Calculated properties

monoclinic aluminum orthoniobate by r2SCAN, at 300 K with vibrations → equilibrium volume at 300 K (r2SCAN + phonons) 11.85 A^3/atom
ordered Na0.2Li0.8F in R-3m by r2SCAN, at 300 K with vibrations → equilibrium volume at 300 K (r2SCAN + phonons) 9.14 A^3/atom
calcium zirconium arsenide (CaZr4As5) in R-3m by r2SCAN, at 300 K with vibrations → equilibrium volume at 300 K (r2SCAN + phonons) 21.57 A^3/atom
aluminum tungsten nitride (Al2WN4) in I-42d by r2SCAN, at 300 K with vibrations → equilibrium volume at 300 K (r2SCAN + phonons) 11.97 A^3/atom
skutterudite Fe4EuP12 by r2SCAN, at 300 K with vibrations → equilibrium volume at 300 K (r2SCAN + phonons) 14.04 A^3/atom
LaNiAsO6 in P6322 by r2SCAN, at 300 K with vibrations → equilibrium volume at 300 K (r2SCAN + phonons) 12.06 A^3/atom
Be6SiO8 in I-42m by r2SCAN, at 300 K with vibrations → equilibrium volume at 300 K (r2SCAN + phonons) 7.67 A^3/atom
Hf-Ti-Ta-Al compound Hf2TiTaAl3 in P6mm by r2SCAN, at 300 K with vibrations → equilibrium volume at 300 K (r2SCAN + phonons) 17.76 A^3/atom
ZrTaSiBO8 in I-4m2 by r2SCAN, at 300 K with vibrations → equilibrium volume at 300 K (r2SCAN + phonons) 9.95 A^3/atom
NiAs-type manganese monoselenide in P63/mmc by r2SCAN, at 300 K with vibrations → equilibrium volume at 300 K (r2SCAN + phonons) 20.05 A^3/atom [experiment: MnSe (P63mc): volume 24.70 Å³/atom (diffraction)]
corundum-type Ta2Mg4O9 by r2SCAN, at 300 K with vibrations → equilibrium volume at 300 K (r2SCAN + phonons) 10.90 A^3/atom [experiment: volume 10.82 Å³/atom (diffraction)]
Hf2Rh5PtB in P4/mmm by r2SCAN, at 300 K with vibrations → equilibrium volume at 300 K (r2SCAN + phonons) 14.47 A^3/atom
Na7Sr8Mg9 in P-3m1 by r2SCAN, at 300 K with vibrations → equilibrium volume at 300 K (r2SCAN + phonons) 38.36 A^3/atom
niobium nickel germanide (Nb4NiGe) in I422 by r2SCAN, at 300 K with vibrations → equilibrium volume at 300 K (r2SCAN + phonons) 16.41 A^3/atom
barium magnesium tetrafluoride (BaMgF4) in Cmc21 by r2SCAN, at 300 K with vibrations → equilibrium volume at 300 K (r2SCAN + phonons) 14.77 A^3/atom [experiment: volume 14.47 Å³/atom (150 K, diffraction)]
gamma-YPS by r2SCAN, at 300 K with vibrations → equilibrium volume at 300 K (r2SCAN + phonons) 12.97 A^3/atom [experiment: Y2Si2O7 (C2/m): volume 12.91 Å³/atom (100 K, diffraction)]
aluminum orthoarsenate (AlAsO4) in I41md by r2SCAN, at 300 K with vibrations → equilibrium volume at 300 K (r2SCAN + phonons) 9.07 A^3/atom [experiment: AlAsO4 (P3121): volume 13.61 Å³/atom (173 K, diffraction)]
lanthanum nickel carbide (LaNiC) in P42/mmc by r2SCAN, at 300 K with vibrations → equilibrium volume at 300 K (r2SCAN + phonons) 17.43 A^3/atom
AlLiP2S6 in P-31c by r2SCAN+rVV10, at 300 K with vibrations → equilibrium volume at 300 K (r2SCAN + phonons) 19.94 A^3/atom
calcium zirconium borate (CaZr(BO3)2) in R-3 by r2SCAN, at 300 K with vibrations → equilibrium volume at 300 K (r2SCAN + phonons) 11.46 A^3/atom
calcite-type titanium(III) borate in R-3c by r2SCAN, at 300 K with vibrations → equilibrium volume at 300 K (r2SCAN + phonons) 9.50 A^3/atom [experiment: volume 9.42 Å³/atom (diffraction)]
phosphoryl nitride (PON) in P41 by r2SCAN, at 300 K with vibrations → equilibrium volume at 300 K (r2SCAN + phonons) 12.41 A^3/atom
wurtsalt ZrZnN2 by r2SCAN, at 300 K with vibrations → equilibrium volume at 300 K (r2SCAN + phonons) 12.42 A^3/atom
LaBeB3O7 in Pc by r2SCAN, at 300 K with vibrations → equilibrium volume at 300 K (r2SCAN + phonons) 8.60 A^3/atom